## PdNi3Si2 (P-3m1)
SevenNet-0 (machine-learned potential) results
C44: 41.50 GPa

## Au-Ga-Al compound AuGaAl (F-43m, no. 216)
DFT-PBE results
C44: 38.34 GPa
Poisson's ratio (Hill): 0.362
polycrystalline longitudinal elastic wave velocity vl: 3.843 km/s
aggregate shear-wave velocity VS: 1.786 km/s
Debye temperature (elastic): 224.9 K

## TaTiC (tantalum titanium carbide) (P-3m1, no. 164)
MACE-MPA-0 (machine-learned potential) results
C44: 37.24 GPa
Poisson's ratio (Hill): 0.334
polycrystalline longitudinal elastic wave velocity vl: 5.375 km/s
aggregate shear-wave velocity VS: 2.681 km/s
Debye temperature (elastic): 376.8 K

## SiSn (R-3m)
GFN1-xTB (tight binding) results
C44: 21.50 GPa
Poisson's ratio (Hill): 0.356
Vickers hardness (empirical model): 3.315 GPa
polycrystalline longitudinal elastic wave velocity vl: 4.689 km/s
aggregate shear-wave velocity VS: 2.217 km/s
Debye temperature (elastic): 246.7 K

## fcc palladium
MS2 results
C44: 64.85 GPa
observed: C44 71.73 GPa (single crystal, 300 K)

## PtCdS2 (P4/mmm)
MACE-MPA-0 (machine-learned potential) results
C44: 19.29 GPa
Poisson's ratio (Hill): 0.374
polycrystalline longitudinal elastic wave velocity vl: 4.252 km/s
aggregate shear-wave velocity VS: 1.907 km/s
Debye temperature (elastic): 241.9 K

## Co2Cu (P-3m1)
PET-OMat-S (machine-learned potential) results
C44: 64.66 GPa
Poisson's ratio (Hill): 0.306
polycrystalline longitudinal elastic wave velocity vl: 5.563 km/s
aggregate shear-wave velocity VS: 2.941 km/s
Debye temperature (elastic): 437.8 K

## Cs2AuPBr6 (P4/mmm)
PET-OMAD-S (machine-learned potential) results
C44: 8.77 GPa
Poisson's ratio (Hill): 0.295
polycrystalline longitudinal elastic wave velocity vl: 2.911 km/s
aggregate shear-wave velocity VS: 1.571 km/s
Debye temperature (elastic): 167.0 K

## Co-Cu compound CoCu (P-6m2, no. 187)
EAM (force field) results
C44: 49.48 GPa
Poisson's ratio (Hill): 0.311
polycrystalline longitudinal elastic wave velocity vl: 5.011 km/s
aggregate shear-wave velocity VS: 2.624 km/s
Debye temperature (elastic): 387.3 K

## CsCl-type RuAl
DFT-PBEsol results
C44: 135.8 GPa
Poisson's ratio (Hill): 0.277
polycrystalline longitudinal elastic wave velocity vl: 6.806 km/s
aggregate shear-wave velocity VS: 3.781 km/s
Debye temperature (elastic): 530.0 K
observed: Poisson's ratio 0.28 (polycrystal, experimental column of Table 8)

## Ca2Cd3Si (calcium cadmium silicide) (R-3m, no. 166)
PET-OMAD-S (machine-learned potential) results
C44: 27.39 GPa

## B2 cobalt aluminide (Pm-3m, no. 221)
DFT (LDA) results
C44: 161.0 GPa
Poisson's ratio (Hill): 0.251
polycrystalline longitudinal elastic wave velocity vl: 7.597 km/s
aggregate shear-wave velocity VS: 4.381 km/s
Debye temperature (elastic): 653.5 K
observed: Debye temperature 630 K (calorimetric, adiabatic low-temperature calorimetry)

## In8P3NAs4 (R3m, no. 160)
MACE-MPA-0 (machine-learned potential) results
C44: 20.21 GPa
Poisson's ratio (Hill): 0.326
Vickers hardness (empirical model): 3.563 GPa
polycrystalline longitudinal elastic wave velocity vl: 4.195 km/s
aggregate shear-wave velocity VS: 2.130 km/s
Debye temperature (elastic): 238.6 K

## Sn4SeTe3 (P4/mmm)
DFT-PBEsol results
C44: 16.33 GPa
Poisson's ratio (Hill): 0.245
polycrystalline longitudinal elastic wave velocity vl: 3.693 km/s
aggregate shear-wave velocity VS: 2.145 km/s
Debye temperature (elastic): 228.1 K

## Ba2EuSi6 (barium europium silicide) (P-3m1, no. 164)
PET-OMat-S (machine-learned potential) results
C44: 47.02 GPa
Poisson's ratio (Hill): 0.262
polycrystalline longitudinal elastic wave velocity vl: 4.509 km/s
aggregate shear-wave velocity VS: 2.562 km/s
Debye temperature (elastic): 294.0 K

## W3Ta2CN4 (P-6m2, no. 187)
PET-OMat-S (machine-learned potential) results
C44: 99.87 GPa
Poisson's ratio (Hill): 0.309
polycrystalline longitudinal elastic wave velocity vl: 5.908 km/s
aggregate shear-wave velocity VS: 3.106 km/s
Debye temperature (elastic): 469.0 K

## Fe4Pt5Ni7 (P-4m2)
EAM (force field) results
C44: 90.81 GPa

## LaY2N3 (lanthanum yttrium nitride) (P-3m1, no. 164)
MACE-MPA-0 (machine-learned potential) results
C44: 88.76 GPa
Poisson's ratio (Hill): 0.230
polycrystalline longitudinal elastic wave velocity vl: 6.553 km/s
aggregate shear-wave velocity VS: 3.881 km/s
Debye temperature (elastic): 507.6 K

## Co2GdGeSi (I4mm, no. 107)
MACE-MPA-0 (machine-learned potential) results
C44: 88.91 GPa

## MnMoP2 (manganese molybdenum phosphide) (P-3m1, no. 164)
PET-OMat-S (machine-learned potential) results
C44: 204.8 GPa
Poisson's ratio (Hill): 0.236
polycrystalline longitudinal elastic wave velocity vl: 6.844 km/s
aggregate shear-wave velocity VS: 4.023 km/s
Debye temperature (elastic): 556.7 K

## D023 titanium trialuminide (I4/mmm, no. 139)
PET-OMat-S (machine-learned potential) results
C44: 72.90 GPa
Poisson's ratio (Hill): 0.214
polycrystalline longitudinal elastic wave velocity vl: 7.589 km/s
aggregate shear-wave velocity VS: 4.577 km/s
Debye temperature (elastic): 600.4 K

## Pt6Ge2Si (P-6, no. 174)
PET-OMat-S (machine-learned potential) results
C44: 54.47 GPa

## Zr-Cu-Au compound ZrCu2Au (Fm-3m, no. 225)
DFT-PBEsol results
C44: 96.92 GPa
Poisson's ratio (Hill): 0.362

## Mo-Co compound MoCo2 (Fd-3m, no. 227), keeping the NbCo2 lattice
DFT-PBEsol results
C44: 116.2 GPa
largest local magnetic moment (spin contribution): 0.843 μB
Poisson's ratio (Hill): 0.279
polycrystalline longitudinal elastic wave velocity vl: 6.162 km/s
aggregate shear-wave velocity VS: 3.410 km/s
Debye temperature (elastic): 491.0 K